Calculated properties

With r²SCAN, we obtain for CaRhAl4Si2 (P4/mmm, #123) a calculated energy gap of 0.00 eV.
With HSE06, we obtain for CuGaSnS4 (Imma, #74) a calculated energy gap of 1.45 eV.
With r²SCAN, we obtain for ScRuRhSb (F-43m, #216) (spin polarisation off) a calculated energy gap of 0.00 eV.
With HSE06, we obtain for LiMg2Tl (Fm-3m, #225) a calculated energy gap of 0.00 eV.
Calculations on TmTa3O6 (R32, #155) with HSE06 (remark: 4f levels left out) yield a calculated energy gap of 2.25 eV.
Calculations on Rb2AgNbS4 (Fddd, #70) with HSE06 yield a calculated energy gap of 2.69 eV.
Calculations on ScHf3N5 (Cm) with HSE06 yield a calculated energy gap of 2.20 eV.
With r²SCAN, we obtain for K2CrH2O (Immm, #71) a calculated energy gap of 1.41 eV.
Calculations on Na2BaSnTe4 (I-42m) with HSEsol yield a calculated energy gap of 1.14 eV.
With HSE06, we obtain for LaAl2(BO3)3 (P321, #150) a calculated energy gap of 7.27 eV.
Calculations on AuSiP (R3m) with HSE06 yield a calculated energy gap of 1.38 eV.
Calculations on NaLiTe (Pnma, #62) with HSE06 yield a calculated energy gap of 3.17 eV.
With r²SCAN, we obtain for EuSc4S5 (R-3m, #166) a calculated energy gap of 0.00 eV.
Calculations on CuB4AsS3 (Pm, #6) with HSE06 yield a calculated energy gap of 1.44 eV.
With PBE, we obtain for Pt5InAs (P4/mmm, #123) a calculated energy gap of 0.00 eV.
With HSE06, we obtain for Rb2NdScSe4 (R3m, #160) (remark: 4f levels left out) a calculated energy gap of 2.44 eV.
Calculations on KMn4AsS3 (I4mm, #107) with HSE06 yield a calculated energy gap of 0.34 eV.
Measurements on AgAsSe2 (rocksalt (B1), Fm-3m) find a band gap of 0.9 eV. With HSE06, we obtain for AgAsSe2 (R3m) a calculated energy gap of 0.78 eV.
With HSE06, we obtain for YbAgBi (P6_3mc, #186) a calculated energy gap of 0.00 eV.
Calculations on Cs2ZrO3 (Cmcm) with G0W0 with spin-orbit coupling yield a calculated energy gap of 6.09 eV.
With HSE06, we obtain for SrAu2GeSe4 (I222) a calculated energy gap of 1.14 eV.
Calculations on LaReN2 (I-42d, #122) with PBE yield a calculated energy gap of 0.00 eV.
Calculations on CsNO2 (P3_121, #152) with r²SCAN yield a calculated energy gap of 2.79 eV.
Calculations on ZnBeGe2N4 (Pm, #6) with r²SCANh yield a calculated energy gap of 3.20 eV.
Calculations on Mn3Co6Sn2Sb (Immm, #71) with r²SCAN yield a calculated energy gap of 0.00 eV.
Calculations on Mg3CdS4 (Pmn21) with HSEsol yield a calculated energy gap of 3.81 eV.
Experiment gives CuI (F-43m) a band gap of 2.95 eV. Calculations on wurtzite CuI (P6_3mc, #186) with HSE06 yield a calculated energy gap of 2.76 eV.
With PBE, we obtain for L12 CoNi3 (Pm-3m, #221) a calculated energy gap of 0.00 eV.
With HSE06, we obtain for CuAuS4 (P2_1/m, #11) a calculated energy gap of 0.66 eV.
Measurements on NbBr5 (phase not stated) find a band gap of 2.0 eV. Calculations on NbBr5 (C2/m) with HSE06 yield a calculated energy gap of 2.32 eV.
With HSE06, we obtain for NaLiMnTe2 (P3m1, #156) a calculated energy gap of 2.61 eV.
With optB88-vdW, we obtain for ThNI (P4/nmm, #129) a calculated energy gap of 2.66 eV.